First-principles data

Compound	Space group	Theory	Average volume per atom [Å³/atom]	observed
CeZnSn	P-6m2, no. 187	r2SCAN	25.6	-
CeIr3B2	P6/mmm, no. 191	PBE	13.8	volume = 13.48 Å³/atom (diffraction)
PaF5	I422, no. 97	r2SCAN+rVV10	11.1	-
NbNI	P4/nmm, no. 129	r2SCAN+rVV10	20.2	-